First-principles data

SrIrNi [Imma] was studied in PBEsol+DMFT, where its maximum dynamically screened moment of a d shell in the paramagnetic state equals 0.177 μ_B, its maximum equal-time d-shell moment equals 0.982 μ_B and its effective mass enhancement equals 1.445. TaMo3Ru10Co2 [I4/mmm] (at 7.5 GPa) was studied in N12, where its DOS within ~0.4 eV of EF equals 0.988 states/eV per atom. PdIn3Bi3 [I4mm] was studied in PBEsol, where its volume equals 25.5 Å³/atom. Within LDA, Na2ScCrSe4 [P2/m] (spins parallel) is found to have a magnetic moment per atom of 0.38 μB per atom. Within r2SCAN+SOC, Sr2LiAgP2 [Pmm2] (remark: doubtful: it includes the strain energy of another functional's geometry) is found to have a ΔEf of -0.96 eV per atom. Within ωB97X, CBr3F3Ge [C2/m] (at 4 GPa) is found to have a computed bandgap of 9.54 eV. CaCoS2O8 [C2/m] (+0.5% uniaxial strain along [100]) was studied in HSE06, where its lattice parameter a equals 8.126 angstrom, its length of lattice vector b equals 5.223 angstrom, its lattice parameter c equals 7.112 angstrom, its density equals 3.205 g/cm³, its mean NN distance equals 1.582 angstrom and its d_min(O–first shell) equals 1.446 angstrom. Within QSGW, GaAlPAs [Pmm2] (+2.25% biaxial strain in the (100) plane) is found to have a computed bandgap of 1.97 eV. Within PET-MAD-S 1.6 (machine-learned potential), Ti3Mo5 [Cmmm] is found to have a volume of 15.8 Å³/atom. Within r2SCAN+D3(BJ), HfZrMo2N4 [P3m1] is found to have a DOS within ~0.2 eV of EF of 0.414 states/eV per atom. BeCdZnSe3 [Imm2] (-2.4% uniaxial strain along [010]) was studied in HSE06, where its computed bandgap equals 2.32 eV. Within MACE-MPA-0 (machine-learned potential), CrTa4ZrB6 [P2/m] is found to have a ΔEf of -0.47 eV per atom. ZrNb6C2N5 [Imm2] was studied in PBEsol, where its DOS within ~0.4 eV of EF equals 0.422 states/eV per atom. Pb5Se3Te2 [C2/m] (at 1.5 GPa) was studied in B1WC, where its computed bandgap equals 0.96 eV. ZrSn2S6 [P-31m] was studied in vdW-DF2, where its ΔEf equals -0.81 eV per atom. Sr3V2O8 [C2] (+0.8% biaxial strain in the (001) plane) was studied in PBEsol (remark: doubtful), where its electron effective mass equals 2.03 m₀. Co3Ni3GeSi5 [Pmm2] (-1% biaxial strain in the (001) plane) was studied in PBEsol, where its magnetic moment per atom equals 0.10 μB per atom. Within r2SCAN, ScPt5As [P4/mmm] is found to have a volume of 16.2 Å³/atom. Within HSE06, hexagonal yttrium disilicide (+2.25% shear strain between [1-100] and [11-20]) is found to have a DOS within ~0.2 eV of EF of 0.515 states/eV per atom and a mean Fermi velocity ⟨vF⟩ of 7.480 10⁵ m/s. Within MS-PBEl, Zn2CoSn [P6_3/mmc] (remark: doubtful: it includes the strain energy of another functional's geometry) is found to have a ΔEf of 0.02 eV per atom. Within r2SCAN, PbS2 [Fm-3m] is found to have a density of 5.920 g/cm³, a mean NN distance of 2.913 angstrom, a lattice parameter a of 6.727 angstrom and an average S-site bond length (4 nearest neighbors) of 2.913 angstrom. Within HSE06+D3(BJ), ZrTeSe4 [C2/m] is found to have an electron effective mass of 0.15 m₀. HgGa4As4Se [R3m] (+1.2% uniaxial strain along [1-100]) was studied in HSE06, where its volume equals 24.1 Å³/atom. Within MS-PBEl, YMnRuGe2 [I-4m2] (remark: doubtful: it includes the strain energy of another functional's geometry) is found to have a ΔEf of -0.68 eV per atom. PtAs [P6_3/mmc] was studied in PBEsol, where its incompressibility equals 161 GPa. Hf3PtSe8 [P1] (P1 order) was studied in r2SCAN+D3(BJ) (remark: doubtful: it includes the strain energy of another functional's geometry), where its ΔE relative to the C2/m configuration equals 27.06 meV atom⁻¹. Within LDA, phosphonium bromide (PH4Br) [P4/nmm] is found to have a computed direct gap Eg,dir of 3.936 eV. molybdenum phosphide (MoP) [P6_3/mmc] (-2% biaxial strain in the (0001) plane) was studied in LDA, where its computed bandgap equals 0.00 eV. Experimentally, unstrained MoP (P-6m2) has a band gap of 0 eV (a metal, no gap). Within HSE06, yttrium pentaphosphide (YP5) [P2_1/m] (+1% uniaxial strain along [100]) is found to have a computed direct gap Eg,dir of 1.374 eV, an E_strain of 0.569 meV atom⁻¹ and a stress along the uniaxial loading direction (positive for tension) of 0.970 GPa. Co7Cu [Fm-3m] was studied in BEEF-vdW, where its magnetic moment per atom equals 1.48 μB per atom. Within PBEsol, TlFeCl6 [R-3] (remark: doubtful: the gap is so narrow that the bands may be inverted) is found to have an electron effective mass of 1.55 m₀. FePdNi [Imm2] was studied in r2SCAN, where its DOS within ~0.2 eV of EF equals 0.579 states/eV per atom, its mean Fermi velocity ⟨vF⟩ equals 4.468 10⁵ m/s, its spin polarization P close to the Fermi level equals -56.12 % and its highest spin magnetic moment among all atomic sites equals 3.165 μ_B.